Relaxed structures from a DFT study of N on Se's site in Sb2Se3 (Pnma)

They can include metastable forms and reference structures, such as a clean host or a free molecule. Learned potentials proposed many of the starting structures, and made any amorphous part.

A periodic cell (NSb24Se35, charge -1), relaxed in r2SCAN+rVV10 with forces of up to 0.15 eV/Å left:
60
Lattice="0 0 -11.609 0 -11.9659 0 -12.0115 0 0" pbc="T T T"
Sb -4.38 -5.05 -11.299
Sb -4.299 -9.077 -11.04
Se -10.504 -8.957 -10.958
Se -10.514 -4.977 -10.977
Se -10.492 -1 -10.966
Sb -4.269 -0.958 -11.049
Se -6.749 -8.987 -10.173
Se -6.747 -5.016 -10.213
Se -6.733 -1.086 -10.211
Sb -11.7 -10.957 -9.617
Sb -11.73 -6.963 -9.625
Sb -11.715 -2.979 -9.63
Se -3.547 -7.005 -9.377
Se -3.51 -3.019 -9.381
Se -3.675 -11.018 -9.289
Se -9.557 -6.945 -8.059
Se -9.543 -2.961 -8.053
Se -9.509 -10.937 -8.044
Sb -5.721 -6.987 -7.762
Sb -5.668 -2.978 -7.795
Se -0.655 -8.937 -7.294
Se -0.657 -4.941 -7.269
Se -0.628 -0.949 -7.266
Sb -6.106 -10.963 -6.933
Se -4.509 -4.98 -6.469
Se -4.453 -8.931 -6.44
Se -4.435 -1.007 -6.444
Sb -10.274 -8.91 -6.244
Sb -10.267 -4.957 -6.223
Sb -10.247 -0.989 -6.237
Sb -1.774 -6.908 -5.351
Sb -1.738 -10.902 -5.329
Se -7.571 -7.164 -5.268
Sb -1.753 -2.929 -5.337
Se -7.542 -2.949 -5.247
N -6.851 -11.002 -4.961
Se -11.381 -10.915 -4.27
Se -11.393 -6.934 -4.327
Se -11.369 -2.951 -4.316
Sb -6.378 -9.218 -3.894
Sb -6.348 -0.83 -3.894
Sb -6.488 -5.016 -3.833
Se -2.507 -8.918 -3.529
Se -2.524 -4.933 -3.547
Se -2.497 -0.939 -3.525
Se -8.583 -9.113 -2.37
Se -8.579 -0.95 -2.374
Se -8.659 -5.042 -2.35
Sb -0.334 -8.899 -1.971
Sb -0.318 -0.917 -1.961
Sb -0.35 -4.913 -1.941
Se -5.409 -6.991 -1.567
Se -5.41 -3.081 -1.643
Se -5.398 -11.013 -1.519
Se -1.521 -10.882 -0.62
Se -1.567 -6.891 -0.628
Se -1.552 -2.907 -0.628
Sb -7.788 -11.046 -0.496
Sb -7.773 -7.1 -0.511
Sb -7.763 -2.998 -0.544

A periodic cell (NSb24Se35, charge +1), relaxed in r2SCAN+rVV10 with forces of up to 0.47 eV/Å left:
60
Lattice="0 0 -11.609 0 -11.9659 0 -12.0115 0 0" pbc="T T T"
Sb -4.275 -8.926 -11.196
Sb -4.333 -4.965 -11.248
Sb -4.282 -0.997 -11.216
Se -10.551 -5.043 -10.903
Se -10.483 -0.988 -10.902
Se -10.461 -9.11 -10.828
Se -6.706 -4.973 -10.169
Sb -0.069 -11.022 -10.103
Se -6.656 -8.959 -10.132
Se -6.654 -0.981 -10.136
Sb -11.739 -7.075 -9.555
Sb -11.743 -2.993 -9.602
Se -3.3 -10.949 -9.495
Se -3.503 -6.973 -9.376
Se -3.491 -2.967 -9.389
Se -9.522 -2.967 -8.055
Sb -5.593 -10.957 -8.036
Se -9.516 -7.051 -8.037
Sb -5.672 -6.967 -7.801
Sb -5.656 -2.956 -7.807
Se -0.621 -4.996 -7.308
Se -0.527 -9.034 -7.223
Se -0.538 -0.948 -7.23
Se -8.071 -10.939 -6.556
Se -4.579 -9.009 -6.442
Sb -10.19 -5.003 -6.371
Se -4.513 -4.955 -6.428
Se -4.564 -0.924 -6.437
Sb -10.239 -8.815 -5.964
Sb -10.25 -1.193 -5.998
Sb -1.711 -10.956 -5.43
Sb -1.771 -6.942 -5.395
Sb -1.775 -2.967 -5.401
Se -7.607 -7.072 -5.221
Se -7.605 -2.948 -5.223
N -7.276 -10.984 -4.831
Se -11.395 -6.908 -4.283
Se -11.395 -3.054 -4.285
Se -11.395 -10.972 -4.203
Sb -6.461 -9.214 -3.984
Sb -6.474 -0.795 -3.992
Sb -6.472 -5.002 -3.841
Se -2.498 -8.957 -3.577
Se -2.487 -4.973 -3.574
Se -2.487 -1.017 -3.575
Se -8.612 -8.991 -2.314
Se -8.636 -4.98 -2.263
Se -8.616 -0.967 -2.299
Sb -0.296 -8.887 -2.127
Sb -0.266 -1.068 -2.124
Sb -0.373 -4.978 -1.844
Se -5.395 -10.949 -1.574
Se -5.412 -6.948 -1.557
Se -5.409 -2.994 -1.561
Se -1.512 -10.956 -0.801
Sb -7.794 -10.967 -0.555
Se -1.563 -6.983 -0.618
Se -1.544 -2.947 -0.606
Sb -7.79 -6.99 -0.506
Sb -7.775 -2.986 -0.49

A periodic cell (NSb24Se35, charge +3), relaxed in r2SCAN+rVV10 with forces of up to 0.15 eV/Å left:
60
Lattice="0 0 -11.609 0 -11.9659 0 -12.0115 0 0" pbc="T T T"
Sb -4.28 -8.901 -11.181
Sb -4.297 -4.972 -11.16
Sb -4.315 -1.051 -11.231
Se -10.537 -5.015 -10.911
Se -10.473 -0.95 -10.904
Se -10.433 -9.109 -10.808
Se -6.722 -5.001 -10.161
Sb -0.051 -11.005 -10.121
Se -6.609 -9.032 -9.99
Se -6.637 -0.926 -10.025
Sb -11.752 -7.059 -9.593
Sb -11.76 -2.976 -9.627
Se -3.322 -10.97 -9.431
Se -3.519 -2.99 -9.356
Se -3.498 -6.949 -9.338
Se -9.522 -7.027 -8.066
Se -9.529 -2.946 -8.081
Sb -5.493 -10.948 -8.018
Sb -5.699 -6.974 -7.796
Sb -5.703 -2.965 -7.789
Se -0.657 -9.016 -7.285
Se -0.632 -4.978 -7.341
Se -0.655 -0.921 -7.297
Se -7.829 -11.003 -6.562
Se -4.583 -9.021 -6.427
Sb -10.189 -4.989 -6.432
Se -4.525 -4.952 -6.4
Se -4.572 -0.918 -6.423
Sb -10.399 -8.788 -6.063
Sb -10.393 -1.179 -6.105
Sb -1.781 -10.94 -5.408
Sb -1.787 -6.927 -5.439
Sb -1.795 -2.97 -5.426
Se -7.589 -7.066 -5.219
Se -7.601 -2.975 -5.166
N -7.233 -11.012 -4.857
Se -11.365 -6.959 -4.359
Se -11.356 -2.969 -4.37
Se -11.455 -10.954 -4.215
Sb -6.443 -9.183 -3.914
Sb -6.399 -5.033 -3.916
Sb -6.411 -0.849 -3.935
Se -2.536 -8.913 -3.58
Se -2.377 -4.965 -3.6
Se -2.528 -1.028 -3.576
Se -8.618 -9.056 -2.332
Se -8.591 -0.946 -2.321
Sb -0.329 -8.896 -2.15
Se -8.584 -5.003 -2.25
Sb -0.314 -1.027 -2.132
Sb -0.317 -4.965 -1.785
Se -5.387 -10.962 -1.538
Se -5.382 -7.01 -1.519
Se -5.375 -2.975 -1.503
Se -1.553 -10.927 -0.777
Se -1.543 -6.96 -0.62
Se -1.532 -2.956 -0.603
Sb -7.797 -11 -0.534
Sb -7.774 -6.987 -0.534
Sb -7.76 -3.044 -0.5

A periodic cell (NSb48Se71, charge +3), relaxed in r2SCAN+rVV10:
120
Lattice="0 11.9659 11.609 0 11.9659 -11.609 -12.0115 0 11.609" pbc="T T T"
Sb -0.043 12.972 -10.119
Se -0.624 11.015 -7.26
Se -0.61 14.914 -7.254
Sb -1.769 9.003 -5.38
Sb -1.758 12.966 -5.321
Sb -6.356 10.948 -3.845
Se -2.455 7.036 -3.551
Se -2.521 10.945 -3.536
Se -2.519 14.992 -3.533
Se -8.557 10.967 -2.285
Sb -0.3 3.07 -2.197
Sb -0.345 10.965 -1.956
Sb -0.345 14.941 -1.957
Sb -0.329 6.977 -1.875
Sb -0.329 18.943 -1.866
Se -5.375 8.979 -1.496
Se -5.354 12.963 -1.526
Se -5.373 16.948 -1.495
Se -1.49 4.972 -0.647
Se -1.539 8.978 -0.569
Se -1.537 12.958 -0.623
Se -1.534 16.944 -0.566
Se -1.479 20.958 -0.635
Sb -7.783 8.881 -0.529
Sb -7.76 12.958 -0.547
Sb -4.257 6.935 0.431
Sb -4.263 10.915 0.387
Sb -4.256 15.024 0.396
Sb -4.264 18.998 0.432
Se -10.39 11.067 0.835
Se -6.665 6.948 1.447
Se -6.576 11.048 1.613
Se -6.569 14.878 1.618
Se -3.294 12.965 2.131
Se -3.487 8.956 2.237
Se -3.482 16.972 2.242
Se -3.462 4.991 2.252
Se -3.462 20.938 2.256
Sb -5.479 12.969 3.543
Se -9.492 8.968 3.606
Se -9.483 16.952 3.609
Sb -5.638 4.999 3.832
Sb -5.656 9.001 3.787
Sb -5.651 16.936 3.793
Sb -5.64 20.939 3.835
Se -0.616 6.991 4.31
Se -0.629 10.959 4.312
Se -0.628 14.964 4.312
Se -0.619 18.932 4.321
Se -4.518 11.021 5.149
Se -7.763 12.951 5.073
Se -4.459 3.005 5.193
Se -4.468 7.003 5.189
Se -4.521 14.902 5.151
Se -4.467 18.935 5.196
Se -4.459 22.937 5.192
Sb -10.196 6.913 5.256
Sb -10.197 19.019 5.26
Sb -10.372 10.8 5.57
Sb -10.367 15.143 5.588
Sb -1.77 4.963 6.23
Sb -1.737 8.925 6.232
Sb -1.739 12.967 6.154
Sb -1.73 17.007 6.235
Se -7.529 0.992 6.413
Se -7.52 5.006 6.418
Se -7.539 9.044 6.419
Se -7.541 16.867 6.413
Se -7.529 20.903 6.418
N -7.124 12.951 6.757
Se -11.377 4.978 7.341
Se -11.327 8.984 7.272
Se -11.336 16.962 7.275
Se -11.403 12.968 7.406
Sb -6.331 7.03 7.726
Sb -6.332 11.122 7.691
Sb -6.338 14.783 7.704
Sb -6.348 18.871 7.736
Sb -6.35 2.99 7.764
Se -2.511 10.965 8.032
Se -2.527 14.948 8.036
Se -2.458 6.926 8.059
Se -8.554 2.995 9.322
Se -8.523 6.988 9.335
Se -8.51 11.025 9.275
Se -8.513 14.891 9.274
Se -8.536 18.929 9.34
Sb -0.288 10.882 9.416
Se -5.327 8.999 10.101
Se -5.341 12.965 10.103
Se -5.326 16.927 10.089
Se -1.523 12.963 10.859
Sb -7.784 5.06 11.069
Sb -7.757 12.953 11.1
Sb -7.692 9.019 11.167
Sb -7.689 16.889 11.162
Sb -4.255 10.969 12.056
Sb -4.251 14.957 12.053
Se -10.452 10.968 12.224
Se -10.447 14.959 12.224
Se -10.479 6.933 12.265
Se -10.479 18.996 12.267
Se -10.389 2.896 12.422
Se -6.665 7.004 13.064
Se -6.642 10.967 13.091
Se -6.638 14.959 13.088
Sb -11.667 16.955 13.55
Sb -11.661 4.935 13.65
Sb -11.672 8.976 13.553
Sb -11.619 12.967 13.587
Sb -11.676 21 13.644
Se -3.484 12.966 13.87
Se -9.456 9.002 15.111
Se -9.458 16.921 15.117
Se -9.462 12.962 15.162
Sb -5.64 12.973 15.456
Sb -10.246 10.974 16.948
Sb -10.245 14.95 16.953
Se -11.381 8.981 18.946
Se -11.388 12.963 18.891

A periodic cell (NSb24Se35, charge +4, atomic moments summing to 0.7 μB), relaxed in r2SCAN+rVV10 with forces of up to 0.14 eV/Å left:
60
Lattice="0 0 -11.609 0 -11.9659 0 -12.0115 0 0" pbc="T T T"
Sb -4.298 -8.951 -11.16
Sb -4.333 -1.064 -11.234
Sb -4.296 -4.977 -11.088
Se -10.555 -8.973 -10.982
Se -10.532 -1.039 -10.981
Se -10.532 -4.97 -10.88
Se -6.78 -5.071 -10.185
Se -6.689 -8.966 -10.104
Se -6.713 -1.028 -10.126
Sb -11.725 -10.969 -9.612
Sb -11.807 -6.946 -9.61
Sb -11.811 -3.012 -9.6
Se -3.582 -10.986 -9.356
Se -3.539 -6.992 -9.312
Se -3.621 -3.05 -9.34
Se -9.46 -10.959 -8.123
Se -9.563 -6.982 -8.113
Se -9.589 -2.923 -8.064
Sb -5.814 -10.996 -8.001
Sb -5.755 -6.945 -7.76
Sb -5.811 -3.009 -7.609
Se -0.716 -9.017 -7.307
Se -0.675 -4.975 -7.316
Se -0.692 -0.887 -7.215
Sb -10.273 -8.893 -6.463
Se -4.632 -9.036 -6.428
Se -4.541 -4.971 -6.382
Sb -10.253 -1.033 -6.377
Se -4.644 -0.934 -6.424
Sb -10.379 -4.972 -6.119
Sb -2.278 -10.941 -5.56
Sb -1.789 -6.985 -5.346
Sb -1.798 -2.92 -5.336
Se -7.561 -7.139 -5.19
Se -7.563 -2.956 -5.165
N -7.21 -10.983 -4.666
Se -11.389 -6.973 -4.347
Se -11.388 -2.994 -4.343
Se -8.929 -10.725 -4.162
Sb -6.183 -9.112 -3.982
Sb -6.424 -5.049 -3.875
Sb -6.348 -0.876 -3.808
Se -2.372 -9.088 -3.648
Se -2.375 -0.84 -3.631
Se -2.544 -4.981 -3.544
Se -8.646 -9.099 -2.389
Se -8.615 -4.994 -2.273
Se -8.558 -1.043 -2.244
Sb -0.331 -4.978 -2.122
Sb -0.208 -9.031 -1.727
Sb -0.203 -0.901 -1.749
Se -5.393 -7.037 -1.632
Se -5.379 -10.998 -1.463
Se -5.385 -3.026 -1.527
Se -1.527 -7.026 -0.686
Se -1.527 -2.892 -0.726
Se -1.589 -10.94 -0.506
Sb -7.669 -6.871 -0.465
Sb -7.792 -3.021 -0.53
Sb -7.744 -11.041 -0.363

A periodic cell (NSb48Se71, charge +2, atomic moments summing to 0.7 μB), relaxed in r2SCAN+rVV10:
120
Lattice="0 11.9659 11.609 0 11.9659 -11.609 -12.0115 0 11.609" pbc="T T T"
Sb -0.028 12.975 -10.113
Se -0.572 11.017 -7.237
Se -0.566 14.916 -7.236
Sb -1.76 9.009 -5.384
Sb -1.72 12.969 -5.336
Sb -6.362 10.947 -3.848
Se -2.46 7.031 -3.56
Se -2.491 10.944 -3.545
Se -2.498 14.994 -3.543
Se -8.547 10.956 -2.289
Sb -0.286 3.084 -2.19
Sb -0.304 10.969 -1.977
Sb -0.307 14.959 -1.984
Sb -0.333 6.968 -1.884
Sb -0.345 18.959 -1.887
Se -5.371 8.95 -1.551
Se -5.345 12.967 -1.565
Se -5.374 16.975 -1.548
Se -1.491 12.97 -0.666
Se -1.496 4.961 -0.647
Se -1.522 8.973 -0.584
Se -1.525 16.956 -0.583
Se -1.495 20.98 -0.643
Sb -7.748 8.923 -0.511
Sb -7.73 12.96 -0.522
Sb -4.262 6.962 0.412
Sb -4.238 10.945 0.369
Sb -4.234 14.999 0.374
Sb -4.271 18.978 0.413
Se -10.399 11.061 0.802
Se -6.653 6.965 1.454
Se -6.606 10.989 1.475
Se -6.603 14.941 1.476
Se -3.286 12.965 2.089
Se -3.459 5.005 2.242
Se -3.482 8.99 2.224
Se -3.478 16.947 2.226
Se -3.464 20.93 2.241
Se -9.482 8.962 3.606
Sb -5.506 12.975 3.569
Se -9.481 16.965 3.612
Sb -5.629 5.009 3.822
Sb -5.646 9.005 3.787
Sb -5.64 16.938 3.802
Sb -5.627 20.943 3.828
Se -0.61 6.997 4.3
Se -0.622 10.962 4.298
Se -0.619 14.973 4.301
Se -0.613 18.931 4.304
Se -7.866 12.973 5.131
Se -4.454 3.013 5.184
Se -4.465 7.019 5.174
Se -4.521 11.032 5.155
Se -4.513 14.902 5.158
Se -4.458 18.926 5.178
Se -4.443 22.936 5.183
Sb -10.198 6.9 5.261
Sb -10.2 19.044 5.271
Sb -10.316 10.771 5.614
Sb -10.313 15.176 5.62
Sb -1.723 12.972 6.146
Sb -1.765 4.958 6.224
Sb -1.732 8.941 6.225
Sb -1.726 17.008 6.233
Se -7.535 0.989 6.403
Se -7.523 5.022 6.412
Se -7.54 9.061 6.4
Se -7.536 16.846 6.397
Se -7.523 20.892 6.412
N -7.167 12.958 6.816
Se -11.369 4.973 7.333
Se -11.341 8.939 7.286
Se -11.347 17.008 7.29
Se -11.375 12.965 7.413
Sb -6.369 11.141 7.692
Sb -6.367 14.768 7.71
Sb -6.364 2.996 7.758
Sb -6.364 7.035 7.765
Sb -6.368 18.869 7.764
Se -2.468 6.937 8.045
Se -2.497 10.982 8.021
Se -2.504 14.953 8.022
Se -8.549 3.006 9.32
Se -8.542 7.008 9.34
Se -8.526 11.02 9.313
Se -8.529 14.901 9.31
Se -8.544 18.912 9.339
Sb -0.282 10.884 9.43
Se -5.341 8.999 10.108
Se -5.358 12.967 10.118
Se -5.334 16.935 10.1
Se -1.508 12.968 10.857
Sb -7.754 5.027 11.1
Sb -7.759 12.954 11.139
Sb -7.713 16.909 11.148
Sb -7.718 9.003 11.152
Sb -4.267 10.963 12.05
Sb -4.261 14.976 12.052
Se -10.448 10.964 12.234
Se -10.447 14.962 12.231
Se -10.487 6.929 12.267
Se -10.476 19.003 12.265
Se -10.391 2.907 12.409
Se -6.658 6.997 13.067
Se -6.638 10.969 13.11
Se -6.633 14.96 13.106
Sb -11.673 8.974 13.555
Sb -11.643 12.969 13.575
Sb -11.665 16.966 13.55
Sb -11.659 4.939 13.672
Sb -11.66 20.998 13.664
Se -3.476 12.967 13.857
Se -9.459 9.012 15.111
Se -9.465 12.966 15.146
Se -9.451 16.922 15.108
Sb -5.631 12.974 15.437
Sb -10.237 10.993 16.941
Sb -10.237 14.947 16.95
Se -11.375 8.995 18.935
Se -11.37 12.972 18.876

A periodic cell (NSb48Se71, charge -1), relaxed in r2SCAN+rVV10:
120
Lattice="0 11.9659 11.609 0 11.9659 -11.609 -12.0115 0 11.609" pbc="T T T"
Se -0.633 10.954 -7.318
Se -0.631 14.94 -7.319
Sb -1.753 8.97 -5.409
Sb -1.762 12.952 -5.374
Sb -6.395 10.928 -3.839
Se -2.538 6.972 -3.587
Se -2.537 10.948 -3.586
Se -2.537 14.953 -3.581
Sb -0.349 2.976 -2.019
Sb -0.362 6.967 -2.012
Sb -0.355 10.953 -2.022
Sb -0.352 14.94 -2.021
Sb -0.358 18.928 -2.01
Se -5.411 8.91 -1.611
Se -5.409 12.946 -1.591
Se -1.539 4.969 -0.664
Se -1.549 8.955 -0.664
Se -1.535 12.949 -0.671
Se -1.544 16.942 -0.664
Se -1.542 20.926 -0.667
Sb -7.739 9 -0.463
Sb -7.768 12.943 -0.511
Sb -4.309 7.003 0.342
Sb -4.318 18.898 0.331
Sb -4.264 11.042 0.505
Sb -4.26 14.862 0.503
Se -10.478 10.945 0.607
Se -6.682 6.955 1.415
Se -6.729 10.94 1.376
Se -6.729 14.953 1.369
Sb -11.638 12.953 1.957
Se -3.477 5.023 2.21
Se -3.523 8.997 2.215
Se -3.522 16.908 2.209
Se -3.49 20.873 2.203
Se -3.7 12.951 2.28
Se -9.503 8.959 3.532
Se -9.497 16.936 3.526
Se -9.468 12.951 3.556
Sb -5.649 4.978 3.769
Sb -5.7 8.974 3.808
Sb -5.697 16.928 3.807
Sb -5.655 20.928 3.771
Se -0.641 6.974 4.281
Se -0.641 10.956 4.27
Se -0.642 14.94 4.273
Se -0.64 18.922 4.283
Sb -6.105 12.955 4.68
Se -4.475 2.996 5.137
Se -4.486 7.001 5.13
Se -4.441 10.937 5.137
Se -4.435 14.968 5.141
Se -4.486 18.898 5.125
Se -4.477 22.9 5.137
Sb -10.263 6.957 5.343
Sb -10.261 18.944 5.337
Sb -10.265 10.929 5.354
Sb -10.265 14.974 5.353
Sb -1.75 4.965 6.203
Sb -1.746 8.949 6.227
Sb -1.722 12.947 6.21
Sb -1.746 16.952 6.227
Se -7.542 9.097 6.349
Se -7.54 16.805 6.344
Se -7.54 0.975 6.373
Se -7.552 5.01 6.384
Se -7.551 20.881 6.385
N -6.755 12.951 6.677
Se -11.371 4.965 7.267
Se -11.381 8.951 7.26
Se -11.392 12.95 7.295
Se -11.377 16.95 7.259
Sb -6.281 11.161 7.709
Sb -6.281 14.733 7.716
Sb -6.414 18.853 7.748
Sb -6.397 2.989 7.76
Sb -6.415 7.035 7.752
Se -2.534 6.964 8.022
Se -2.522 10.96 8.033
Se -2.519 14.934 8.031
Se -8.507 11.053 9.233
Se -8.508 14.841 9.234
Se -8.571 2.994 9.292
Se -8.584 7.05 9.278
Se -8.583 18.842 9.278
Se -8.578 22.895 9.289
Sb -0.348 10.949 9.587
Se -5.416 5.015 9.993
Se -5.336 8.975 10.078
Se -5.339 12.951 10.109
Se -5.329 16.918 10.086
Sb -7.748 8.955 11.048
Se -1.512 12.946 10.965
Sb -7.744 16.929 11.047
Sb -7.753 12.942 11.089
Sb -7.74 4.923 11.15
Sb -4.249 10.932 12.063
Sb -4.246 14.971 12.064
Se -10.476 2.987 12.216
Se -10.483 6.965 12.205
Se -10.482 10.96 12.192
Se -10.481 14.94 12.192
Se -10.482 18.935 12.206
Se -6.687 6.974 13.022
Se -6.626 10.948 13.104
Se -6.621 14.948 13.107
Sb -11.689 12.953 13.548
Sb -11.661 16.938 13.55
Sb -11.669 4.982 13.575
Sb -11.662 8.968 13.55
Sb -11.672 20.924 13.575
Se -3.44 12.944 13.854
Se -9.491 8.965 15.121
Se -9.497 12.948 15.11
Se -9.491 16.938 15.123
Sb -5.646 12.953 15.367
Sb -10.262 10.967 16.925
Sb -10.262 14.94 16.924
Se -11.371 8.964 18.873
Se -11.357 12.95 18.877

A periodic cell (NSb48Se71, charge +1), relaxed in r2SCAN+rVV10:
120
Lattice="0 11.9659 11.609 0 11.9659 -11.609 -12.0115 0 11.609" pbc="T T T"
Se -0.637 10.968 -7.257
Se -0.65 14.948 -7.284
Sb -1.729 8.986 -5.326
Sb -1.752 12.961 -5.314
Sb -6.354 10.97 -3.773
Se -2.522 6.981 -3.527
Se -2.549 10.974 -3.515
Se -2.559 14.961 -3.526
Se -8.56 10.96 -2.257
Sb -0.369 2.991 -1.967
Sb -0.337 6.982 -1.971
Sb -0.402 18.942 -1.97
Sb -0.395 10.989 -1.921
Sb -0.416 14.95 -1.92
Se -5.393 8.94 -1.508
Se -5.407 12.991 -1.516
Se -5.315 16.913 -1.358
Se -1.541 5.001 -0.612
Se -1.538 8.957 -0.601
Se -1.608 12.967 -0.552
Se -1.589 16.964 -0.592
Se -1.577 20.94 -0.624
Sb -7.791 13.019 -0.48
Sb -7.771 9.046 -0.433
Sb -4.28 6.914 0.386
Sb -4.279 10.941 0.47
Sb -4.421 15.115 0.453
Sb -4.257 19.041 0.495
Se -10.509 10.969 0.614
Se -6.696 10.956 1.447
Se -6.769 14.965 1.508
Se -6.639 6.98 1.569
Sb -11.682 12.957 2
Se -3.476 8.923 2.192
Se -3.484 4.982 2.286
Se -3.574 17.018 2.272
Se -3.499 20.984 2.317
Se -3.485 12.58 2.56
Sb -5.775 8.862 3.471
Se -9.488 8.989 3.566
Se -9.511 12.952 3.57
Se -9.514 16.946 3.574
Sb -5.692 4.941 3.873
Sb -5.751 17.048 3.908
Sb -5.702 20.994 3.912
Se -0.648 6.977 4.324
Se -0.605 10.976 4.312
Se -0.617 14.975 4.305
Se -0.628 18.963 4.34
Se -4.332 11.469 4.496
Sb -6.295 13.255 4.827
Se -4.531 7.005 5.08
Se -4.472 2.973 5.216
Se -4.457 15.121 5.167
Se -4.484 18.994 5.205
Se -4.476 22.951 5.221
Sb -10.251 6.99 5.39
Sb -10.274 10.962 5.402
Sb -10.295 14.975 5.392
Sb -10.275 18.929 5.393
Sb -1.763 4.974 6.249
Sb -1.753 8.952 6.225
Sb -1.698 12.975 6.267
Sb -1.727 16.978 6.278
Se -7.529 5.03 6.412
Se -7.422 9.136 6.353
Se -7.551 16.873 6.419
Se -7.541 1.013 6.472
Se -7.546 20.936 6.45
N -6.683 13.043 6.835
Se -11.355 4.991 7.318
Se -11.363 8.991 7.344
Se -11.393 16.94 7.311
Se -11.386 12.965 7.351
Sb -6.315 7.124 7.616
Sb -6.357 2.999 7.791
Sb -6.405 18.89 7.784
Sb -6.257 11.255 7.911
Sb -6.234 14.837 7.869
Se -2.558 6.984 8.033
Se -2.58 10.983 8.013
Se -2.528 14.967 8.066
Se -8.431 6.978 9.321
Se -8.489 11.081 9.261
Se -8.53 14.883 9.289
Se -8.582 18.906 9.322
Se -8.548 3.047 9.353
Sb -0.416 10.973 9.622
Se -5.315 9.015 10.117
Se -5.379 12.983 10.132
Se -5.374 16.962 10.163
Se -1.564 12.968 10.994
Sb -7.835 16.88 11.01
Sb -7.713 8.931 11.116
Sb -7.78 4.984 11.232
Sb -7.763 12.932 11.223
Sb -4.248 10.957 12.107
Se -10.463 6.968 12.241
Se -10.463 10.987 12.239
Sb -4.239 14.978 12.163
Se -10.495 18.955 12.233
Se -10.505 2.988 12.252
Se -10.492 14.969 12.251
Se -6.699 7.064 13.053
Se -6.65 10.99 13.11
Se -6.654 14.95 13.125
Sb -11.678 4.993 13.604
Sb -11.614 8.984 13.605
Sb -11.653 12.966 13.636
Sb -11.661 16.964 13.62
Sb -11.658 20.938 13.604
Se -3.465 12.97 13.925
Se -9.467 8.966 15.191
Se -9.465 12.96 15.182
Se -9.482 16.976 15.171
Sb -5.67 12.972 15.439
Sb -10.251 10.962 16.999
Sb -10.25 14.967 16.969
Se -11.404 8.972 18.916
Se -11.338 12.97 18.943

A periodic cell (NSb48Se71, charge +3), relaxed in r2SCAN+rVV10:
120
Lattice="0 11.9659 11.609 0 11.9659 -11.609 -12.0115 0 11.609" pbc="T T T"
Se -0.676 10.928 -7.338
Se -0.657 14.9 -7.315
Sb -1.74 8.925 -5.379
Sb -1.854 12.921 -5.376
Sb -6.324 10.883 -3.886
Se -2.538 6.932 -3.574
Se -2.592 10.908 -3.569
Se -2.592 14.919 -3.568
Sb -0.373 2.955 -1.984
Sb -0.385 6.939 -1.999
Sb -0.438 10.921 -1.986
Sb -0.417 14.896 -2.017
Sb -0.392 18.884 -2.008
Se -5.408 8.898 -1.552
Se -5.391 12.872 -1.509
Se -5.398 16.856 -1.501
Sb -7.858 8.901 -0.651
Se -1.552 4.947 -0.625
Se -1.574 8.922 -0.612
Se -1.584 12.912 -0.609
Se -1.558 16.893 -0.618
Se -1.546 20.888 -0.628
Sb -7.813 12.863 -0.542
Sb -4.336 10.841 0.331
Sb -4.289 6.806 0.4
Sb -4.297 14.917 0.418
Sb -4.235 18.88 0.438
Se -10.486 10.915 0.591
Se -6.777 6.821 1.334
Se -6.702 10.868 1.475
Se -6.689 14.847 1.522
Sb -11.631 12.927 1.964
Se -3.602 4.878 2.231
Se -3.634 8.79 2.208
Se -3.579 12.852 2.226
Se -3.587 16.885 2.27
Se -3.463 20.78 2.297
Sb -5.923 12.892 3.365
Se -9.482 8.95 3.557
Se -9.45 12.924 3.564
Se -9.495 16.887 3.567
Sb -5.754 8.819 3.833
Sb -5.673 20.857 3.834
Sb -5.734 4.895 3.927
Sb -5.747 16.887 3.927
Se -0.642 6.933 4.292
Se -0.642 10.918 4.29
Se -0.643 14.909 4.28
Se -0.631 18.899 4.291
Se -4.488 10.836 5.016
Se -4.589 14.805 5.103
Se -4.472 22.85 5.148
Se -4.485 2.929 5.182
Se -4.511 6.87 5.192
Se -4.476 18.845 5.209
Sb -10.32 10.932 5.324
Sb -10.274 18.92 5.338
Sb -10.271 6.936 5.356
Sb -10.313 14.92 5.379
Sb -1.748 4.955 6.235
Sb -1.72 8.934 6.216
Sb -1.706 12.933 6.184
Sb -1.735 16.916 6.218
Se -7.522 0.929 6.383
Se -7.527 4.955 6.449
Se -7.524 20.843 6.403
Se -7.505 16.775 6.45
Se -7.511 9.07 6.559
N -6.827 12.794 6.865
Se -11.376 4.943 7.29
Se -11.377 8.937 7.288
Se -11.499 12.918 7.264
Se -11.385 16.9 7.306
Sb -5.758 11.01 7.372
Sb -6.01 14.714 7.499
Sb -6.319 2.92 7.728
Sb -6.29 18.827 7.704
Sb -6.333 6.988 7.801
Se -8.392 12.5 7.865
Se -2.554 6.936 8.037
Se -2.509 10.932 8.021
Se -2.529 14.905 8.022
Se -8.569 2.877 9.245
Se -8.487 14.52 9.161
Se -8.568 22.885 9.233
Se -8.541 18.871 9.255
Se -8.526 6.923 9.357
Sb -0.357 10.911 9.641
Se -5.354 16.798 10.005
Se -5.336 8.917 10.159
Se -5.224 12.799 10.175
Sb -7.858 4.87 10.967
Se -1.53 12.923 11.001
Sb -7.66 17.009 11.128
Sb -7.551 12.934 11.285
Sb -7.615 8.775 11.36
Sb -4.189 14.8 12.001
Sb -4.167 10.851 12.094
Se -10.477 2.958 12.213
Se -10.469 6.935 12.213
Se -10.417 10.922 12.157
Se -10.437 14.902 12.172
Se -10.47 18.891 12.197
Se -6.719 6.915 13.032
Se -6.683 14.822 12.98
Se -6.568 10.858 13.177
Sb -11.625 8.957 13.535
Sb -11.605 12.91 13.509
Sb -11.653 4.948 13.597
Sb -11.622 16.886 13.553
Sb -11.648 20.884 13.586
Se -3.465 12.908 13.878
Se -9.474 8.93 15.142
Se -9.467 12.912 15.14
Se -9.471 16.913 15.152
Sb -5.676 12.868 15.439
Sb -10.27 10.938 16.944
Sb -10.273 14.916 16.944
Se -11.374 8.926 18.914
Se -11.369 12.921 18.886
